According to DFT (r2SCAN), Mg3PdIn (100) (space group C2/m) (10.2 Å thick layer) has a mean distance to the nearest neighbour of 2.728 Å, a distance between the film's outermost nuclei of 8.256 Å and a shortest distance between two atoms of 2.650 Å.
At the hybrid DFT (HSE06) level, CsCu5Se3 (100) (space group Pmma) (19.8 Å thick layer) shows an ionization potential of 4.72 eV.
According to DFT (PBEsol), a (110) slab of distrontium stannate (Sr2SnO4) (space group Cmce) (13.0 Å thick layer) has an electron affinity of 2.92 eV.
At the DFT (r2SCAN) level, Ir4Zn5 (110) (space group I4/mmm) (5.6 Å thick layer) shows a surface energy of 2.43 J/m².
According to MS1, an As-on-Se substitution (As_Se) (site 3 of 3) in TaPtSSe3 (space group P3m1) (on 1 of 12 sublattice sites) (remark: doubtful: it includes the strain energy of another functional's geometry) has a substitution energy of 0.83 eV.
At the DFT (LDA) level, a (10-11) film of Co2PdNi2 (about 9 Å thick (on the ordered crystal's own axes), with Pt for the outermost Pd) shows a density of states within about 0.2 eV of the Fermi level of 1.383 states/eV per atom, a spin polarisation near the Fermi level of -62.67 % and a largest spin moment on one atom of 1.829 μB.
At the r²SCAN+rVV10 level, the neutral Se vacancy (V_Se) in WSeTe (space group Pmmn) (24 atoms per supercell, pure elements as reference) shows a defect formation energy of 3.36 eV.
According to SCAN+rVV10, MgO2 (space group Pa-3) has a theoretical widest gap near the Fermi level of 4.579 eV and a theoretical gap between filled and empty levels of 4.579 eV. In experiments on MgO2 (Pa-3), the optical gap is 4.41 eV (nanostructure, UV-Vis absorption).
According to DFT (r2SCAN), a neutral H interstitial in AgCu4Zn8 (space group C2/m) (26-atom cell) has a largest shift of a host atom of 0.281 Å.
At the DFT (r2SCAN) level, a Te-on-As substitution (Te_As) (site 7 of 7) in In5Ga2As7 (space group P1) (on 1 of 14 sublattice sites) shows a lattice constant a of 4.289 Å, a lattice constant b of 7.370 Å, a lattice constant c of 12.80 Å, a mean distance from the doped site to its 4 nearest neighbours of 2.832 Å and a change in volume per atom of 3.050 %.
At the DFT (PBEsol) level, a neutral Sn antisite on the Pb site (Sn_Pb) (next to 6 S) in Pb4SnS4Se (space group C2/m) (30 atoms per supercell, pure elements as reference) shows a defect formation energy of 0.20 eV.
According to DFT (r2SCAN), SrZrPd2 (space group P4/mmm) has an energy of formation of -0.63 eV per atom.
At the DFT (PBEsol) level, U2Ir2Tl (space group P4/mbm) shows a volume of 20.2 Å³ per atom.
At the PBEsol+DMFT level, TaMoRuPt (space group Pmmm) shows a largest lasting moment of a d shell in the paramagnet of 0.126 μB, a largest instantaneous moment of a d shell of 1.764 μB and a mass enhancement of the quasiparticles of 1.104.
According to DFT (r2SCAN), Fe2NiGa (space group P4/mmm) has an elastic constant C13 of 123.9 GPa, an elastic constant C33 of 244.2 GPa, an elastic constant C44 of 82.39 GPa, a largest spin moment on one atom of 2.769 μB and a Poisson's ratio (Hill average) of 0.358.
At the rev-vdW-DF2 level, SrCaAu2Ga2 (11-20) (space group P-3m1) (4.6 Å thick layer) (remark: doubtful: it includes the strain energy of another functional's geometry) shows a surface energy of 0.94 J/m².